| crystal | symmetry | functional | result | experiment |
|---|---|---|---|---|
| Sc$_{4}$Zr$_{5}$ | I4/mmm, tetragonal | r²SCAN | scandium 3d occupation number per atom 1.8; normalized first moment of the occupied Sc 3d projected density of states about E$_{F}$ -1.06 eV; zirconium 4d occupation number per atom 3.2; normalized first moment of the occupied Zr 4d projected density of states about E$_{F}$ -1.18 eV | - |
| PtCu6Ga2 | C2/c | r²SCAN | platinum 5d occupation number per atom 9.1; normalized first moment of the occupied Pt 5d projected density of states about E$_{F}$ -3.87 eV; copper 3d occupation number per atom 9.8; normalized first moment of the occupied Cu 3d projected density of states about E$_{F}$ -3.08 eV; gallium 4s occupation number per atom 1.3; normalized first moment of the occupied Ga 4s projected density of states about E$_{F}$ -7.19 eV | - |
| CePdIn$_{2}$ | Cmcm, orthorhombic | r²SCAN | magnetic moment 0.33 Bohr magnetons per atom | saturation moment per atom = 0.4 μB (powder, 4.2 K, Faraday balance) |
| Na3Y3TcO8 | R-3m | r²SCAN | formation energy -2.77 eV atom⁻¹ | - |
| LaMn$_{4}$As$_{12}$ | Im-3, cubic | r²SCAN | atomic volume 19.2 Å³/atom | - |
| Y$_{3}$NiIr$_{2}$In$_{3}$ | P-62m, hexagonal | r²SCAN | unscreened free-electron (Drude) plasma energy 3.79 eV; lowest unscreened intraband plasma energy over electric-field directions 2.91 eV; lowest plasmon frequency 13.62 eV; plasmonic figure of merit −ε′/ε″ at 633 nm 0.04; solar absorptance of an opaque sample 40 %; T$_{lum}$ (film thickness 10 nm) 24 % | - |
| BaLaBi | I4/mmm, tetragonal | r2SCAN+rVV10 | compression modulus 33 GPa | - |
| Ca4BiSbN | I4mm | r2SCAN+rVV10 | 3d-projected local density of states at the Fermi level per eV per calcium atom 0.15; 6s-projected local density of states at the Fermi level per eV per bismuth atom 0.004; 6p-projected local density of states at the Fermi level per eV per bismuth atom 0.95; 5s-projected local density of states at the Fermi level per eV per antimony atom 0.005; 5p-projected local density of states at the Fermi level per eV per antimony atom 0.71; 2p-projected local density of states at the Fermi level per eV per nitrogen atom 0.49 | - |